DFT results

DFT (r2SCAN) run on orthorhombic In6Ba [Cmcm] finished: E_f = -0.33 eV per atom
DFT (r2SCAN) run on monoclinic Rh2Rb5O6 [C2/c] finished: E_f = -1.24 eV per atom
DFT (r2SCAN) run on orthorhombic MnYSi2 [Cmcm] finished: E_f = -0.65 eV per atom
r2SCAN+rVV10 run on elpasolite LuNaCs2Cl6 finished: E_f = -2.52 eV per atom [measured: formation enthalpy = -2390 kJ/mol, or -2.48 eV/atom (ideal cryolite (elpasolite), cubic, single crystal, 298 K, solution calorimetry with thermochemical cycle)]